Calculated properties

* MoV2TaC4 [R3m]: PET-OMat-S (machine-learned potential) lowest Γ-point phonon frequency excluding acoustic modes (imaginary reported as negative) 75.75 cm-1
* LaNiAl3 [I4mm]: BLYP atomic volume 20.5 Å³ per atom
* CsRbSbF5 [Amm2], +1.6% biaxial strain in the (100) plane, other dimensions held: DFT-LDA calculated smallest direct gap 4.649 eV
* ordered Hf0.75Zr0.25 [Pm-3m]: WC N(E) within ~0.2 eV of E_F 1.548 states/eV per atom, average Fermi velocity 3.915 10⁵ m/s
* Pb3GeSe8 [P2/m]: MS0 N(E) within ~0.4 eV of E_F 0.487 states/eV per atom
* RbFeO6Cl [P312]: AM05 atomic volume 13.8 Å³ per atom
* ordered PtTe1.5S0.5 [P-3m1]: r2SCAN+D3(BJ) frequency of the highest optical mode at Γ in the computed cell 288.5 cm-1
* Na3As [Pm-3m]: DFT (PBEsol) atomic volume 43.9 Å³ per atom; vs observed: Na3As (P63/mmc): volume 25.17 Å³/atom (diffraction)
* RbCaSbBr6 [P312]: HISS+SOC calculated energy band gap 3.83 eV
* Ag2CuIn [I4/mmm], on the lattice of Pd2CuIn: r2SCAN+rVV10 N(E) within ~0.2 eV of E_F 0.239 states/eV per atom, average Fermi velocity 14.44 10⁵ m/s
* ZrSeTe [P-3m1]: rVV10 N(E) within ~0.2 eV of E_F 0.284 states/eV per atom
* RbTlIn2Cl4 [P2/m]: DFT (PBEsol) elastic Debye temperature θ_D 134.0 K
* MgAl2O4 spinel [Fd-3m]: DFT (PBEsol) lowest Γ-point phonon frequency excluding acoustic modes (imaginary reported as negative) 254.2 cm-1, direction-averaged optical dielectric constant 3.116, n_∞ (orientational average) 1.765, birefringence Δn (n_e − n_o) 0.000; vs observed: electronic permittivity 2.95 (square of refractive index, labelled sodium D line), refractive index 1.723 (spinel, at 589 nm, synthetic)
* Nb2MoO8 [Cmm2]: DFT (PBEsol) harmonic average of the effective mass of holes over crystal directions 2.284 m₀
* ordered Zr2In0.5Ga0.5 [I422]: r2SCAN meta-GGA out-of-plane (c-axis) ρλ product 9.918 10⁻¹⁶ Ω m²
* ordered Ge0.7Si0.3 [R3m]: r2SCAN meta-GGA calculated smallest direct gap 0.860 eV